* ordered CdTe0.5S0.5 (space group Pna2_1): r²SCAN+rVV10 average volume per atom 29.4 Å³ per atom
* NiPt2 (space group P-3m1): r²SCAN average volume per atom 14.1 Å³ per atom
* Ba3Ge4 (space group Cmcm): r²SCAN average volume per atom 32.9 Å³ per atom [expt.: Ba3Ge4 (Cmmm): volume 31.12 Å³/atom (diffraction)]
* BaCu2CdO4 (space group I-42m): GGA-PBEsol average volume per atom 13.5 Å³ per atom
* Hf3GaC (space group Cmcm): r²SCAN average volume per atom 16.9 Å³ per atom
* Ga2S3 (space group P-3m1): r²SCAN+rVV10 average volume per atom 20.3 Å³ per atom [expt.: Ga2S3 (Cc): volume 21.34 Å³/atom (294 K, diffraction)]
* GdIn7Se19S (space group P2_1): r²SCAN+rVV10 average volume per atom 28.3 Å³ per atom
* CuMg2AlSe4 (space group Pmn21): r²SCAN+rVV10 average volume per atom 23.7 Å³ per atom
* PbMg8Si7F48 (space group R-3): r²SCAN average volume per atom 11.9 Å³ per atom
* AlV2O4 (space group Imma): r²SCAN average volume per atom 10.1 Å³ per atom [expt.: AlV2O4 (Fd-3m): volume 9.82 Å³/atom (diffraction)]
* Li7Ag32InO2F38 (space group P-4), no spin: r²SCAN average volume per atom 13.0 Å³ per atom
* Cu3Sn2Sb2 (space group P-3m1): r²SCAN average volume per atom 20.5 Å³ per atom
* ThN2 (space group C2/m): r²SCAN average volume per atom 15.6 Å³ per atom
* SiSe2 (space group P-3m1): r²SCAN+rVV10 average volume per atom 21.7 Å³ per atom [expt.: SiSe2 (Ibam): volume 28.28 Å³/atom (diffraction)]
* Re5IrAl7 (space group I4mm): GGA-PBEsol average volume per atom 14.0 Å³ per atom
* SrRu2O8 (space group I-4): r²SCAN average volume per atom 16.2 Å³ per atom
* Cu3AsTe3Se (space group R3m): r²SCAN average volume per atom 25.3 Å³ per atom
* Hf2Ti2N3 (space group C2/m): r²SCAN average volume per atom 12.0 Å³ per atom
* PdSnTe (space group Pbca): r²SCAN average volume per atom 24.0 Å³ per atom
* HfPd6SnH (space group P4mm), no spin: r²SCAN average volume per atom 14.5 Å³ per atom
* AgCuO2 (space group C2/m): r²SCAN average volume per atom 12.0 Å³ per atom [expt.: AgCuO2 (R-3m): volume 12.39 Å³/atom (diffraction)]
* CuCoAl2O6 (space group R3): r²SCAN+U average volume per atom 8.8 Å³ per atom
* NiAu6Zn (space group Fm-3m): r²SCAN average volume per atom 16.2 Å³ per atom
* Mg3Ni2Ge (space group Fd-3m): r²SCAN average volume per atom 15.3 Å³ per atom
* Ca2WO5 (space group P2_1/c): r²SCAN average volume per atom 12.8 Å³ per atom
* Th2Pd6B (space group Fm-3m): r²SCAN average volume per atom 17.5 Å³ per atom
* PuV2O7 (space group Pa-3): r²SCAN average volume per atom 19.6 Å³ per atom
* RbTaNb2O8 (space group P2/c): r²SCAN+rVV10 average volume per atom 14.1 Å³ per atom
* Ca2Cu2Sn3 (space group Cmcm): r²SCAN+rVV10 average volume per atom 22.7 Å³ per atom
* Zr36Cd18N19 (space group P3m1): r²SCAN average volume per atom 17.4 Å³ per atom
* BiAs3O6 (space group P212121): r²SCAN+rVV10 average volume per atom 15.6 Å³ per atom
* B19 TiAu (space group Pmma): r²SCAN average volume per atom 16.9 Å³ per atom [expt.: TiAu (Pm-3m): volume 17.23 Å³/atom (diffraction)]